SnY2SiO7 [#8] | DFT-PBEsol | volume 14.2 Å³/atom
dihafnium nitride [#136], (001)-plane biaxial strain: -1% | DFT-PBEsol | strain normal to the (001) plane 0.555 %
Fe3LaBa2O9 [#164], uniaxial [11-20] strain of -2% | DFT (LDA) | net moment 0.62 μB/atom
β-iron tetraphosphide | DFT-PBEsol | volume 14.2 Å³/atom; vs lab value: volume = 14.55 Å³/atom (diffraction)
AgInO [#28] | rev-vdW-DF2 | energy of formation -0.44 eV/atom
AlGa2P2Sb [#44] | GLLB-SC | theoretical band gap 1.45 eV
ordered InP0.125As0.875 [#121] | GFN1-xTB (tight binding) | volume 27.9 Å³/atom
Ga2InScO6 [#146] | PBE0 | theoretical band gap 5.21 eV
AlInS3 [#161], (0001)-plane biaxial strain: +2% | PBE0@PBE | theoretical smallest direct gap 3.235 eV
PtFe2 [#164] | DFT-PBEsol | volume 13.0 Å³/atom
ZnHgCdTe3 [#8] | DFT-PBE (remark: doubtful: the gap is so narrow that the bands may be inverted) | hole mass (harmonic mean over directions) 0.058 m_e
RbLaF4 [R-3m], +1.6% biaxial strain in the (0001) plane | optB88-vdW (remark: doubtful) | hole mass (harmonic mean over directions) 5.601 m_e
FeK2O3 [#63] | DFT-PBEsol | density 2.849 g/cm³ | mean distance to the nearest neighbour 2.036 Å | lattice constant a 11.19 Å | lattice constant b 6.679 Å | lattice constant c 5.679 Å | mean distance from the K site to its 4 nearest neighbours 2.747 Å
ordered HgS0.5Se0.5 [#8] | Stillinger-Weber (force field) | volume 26.6 Å³/atom
AlLaCaO4 [#107] | MACE-MPA-0 (machine-learned potential) | bulk modulus 159 GPa
GaSb [P63/mmc] | DFT-PBEsol | density 6.846 g/cm³ | mean distance to the nearest neighbour 2.864 Å | lattice constant a 3.860 Å | lattice constant c 7.197 Å | shortest distance from Ga to another atom 2.864 Å; vs lab value: GaSb (zincblende, F-43m): density = 5.62 g/cm³